First-principles data

compound & symmetry & case & experimental value & functional & volume per atom [Å3/atom] \\
\hline
orthorhombic ZnGeN2 & Pna21 & - & volume = 11.40 Å³/atom (diffraction) & DFT (r2SCAN) & 11.4 \\
triclinic ZrTiMo$_2$O$_{10}$ & P-1, triclinic & - & - & r2SCAN+rVV10 & 12.6 \\
La3Y2Al3O12 & Ia-3d & - & - & DFT (r2SCAN) & 13.7 \\
orthorhombic Ti$_{33}$GeSi$_{14}$ & F222, orthorhombic & - & - & DFT (r2SCAN) & 15.6 \\
rhombohedral WSi$_2$P$_4$ & R3m, rhombohedral & - & - & DFT (r2SCAN) & 19.1 \\
Sr7Sc16CrSe32 & P-1 & - & - & HSEsol & 25.9 \\
rhombohedral Zn$_3$SeO$_6$ & R-3, rhombohedral & - & - & r2SCAN+rVV10 & 10.3 \\
monoclinic ZrTiSe$_4$ & P2/m, monoclinic & - & volume = 23.13 Å³/atom (diffraction) & vdW-DF3-opt2 & 23.0 \\
Ta2WS6 & P63/mcm & - & - & DFT (r2SCAN) & 19.8 \\
monoclinic BeSi$_4$O$_9$ & C2, monoclinic & - & - & hybrid DFT (HSE06) & 12.1 \\
monoclinic PtZr$_4$C$_2$Cl$_3$ & C2/m, monoclinic & - & - & DFT (r2SCAN) & 18.2 \\
tetragonal Zr$_2$OsPd$_2$Tl$_2$ & I4/mmm, tetragonal & - & - & DFT (r2SCAN) & 20.0 \\
Ta2V4O13 & C2/m & - & - & DFT (r2SCAN) & 12.5 \\
orthorhombic V$_{42}$Ga$_{13}$BC$_{14}$ & Amm2, orthorhombic & ISPIN = 1 & - & DFT (r2SCAN) & 11.8 \\
hexagonal CsDySeS & P6$_3$mc, hexagonal & - & - & r2SCAN+rVV10 & 30.0 \\
trigonal Y$_2$O$_2$Te & P-3m1, trigonal & - & - & DFT (r2SCAN) & 19.0 \\
monoclinic NiCu$_{10}$ZnGe$_4$ & P2$_1$/m, monoclinic & - & - & hybrid DFT (HSE06) & 12.8 \\
tetragonal Ca$_4$Sc$_2$Ir$_3$O$_4$ & I4/mmm, tetragonal & - & - & DFT (r2SCAN) & 14.7 \\
orthorhombic Pb$_2$UO$_5$ & Pbcn, orthorhombic & - & - & HSE06+D3 & 17.4 \\
monoclinic AgHgVO$_4$ & C2/c, monoclinic & - & AgHgVO4 (C2): volume = 14.04 Å³/atom (293 K, diffraction) & DFT (r2SCAN) & 14.6 \\
monoclinic Cr$_{12}$As$_{24}$H & Pm, monoclinic & ISPIN = 1 & - & DFT (r2SCAN) & 14.9 \\
rhombohedral Li$_3$YPt$_2$In$_2$ & R3m, rhombohedral & - & - & DFT (PBEsol) & 17.5 \\
tetragonal PdSeBr & P4$_2$/mmc, tetragonal & - & - & DFT (r2SCAN) & 24.5 \\
calcite CaCO$_3$ & R-3c, rhombohedral & - & volume = 12.27 Å³/atom (diffraction) & r2SCAN+rVV10 & 12.1 \\
strontium zinc iridium oxide Sr2ZnIrO6 & I4/m, tetragonal & - & - & r2SCAN+rVV10 & 12.2 \\
cubic Be$_{10}$Ge$_3$Te$_{16}$ & P-43n, cubic & - & - & r2SCAN+rVV10 & 25.4 \\
orthorhombic Zr$_3$SnO$_8$ & Cmm2, orthorhombic & - & - & DFT (r2SCAN) & 11.4 \\
tetragonal KIr$_2$PtGa$_4$ & P4/mmm, tetragonal & - & - & DFT (r2SCAN) & 18.6 \\
triclinic Ti$_{16}$N$_{17}$ & P-1, triclinic & - & - & r2SCAN+rVV10 & 9.6 \\
tetragonal TaO(AsO$_4$) & P4$_1$2$_1$2, tetragonal & - & - & DFT (r2SCAN) & 15.6 \\
AcNiF6 & P-1 & - & - & r2SCAN+U & 12.3 \\
monoclinic Zn$_{10}$Ti$_{19}$O$_{48}$ & P2/m, monoclinic & - & - & hybrid DFT (HSE06) & 11.5 \\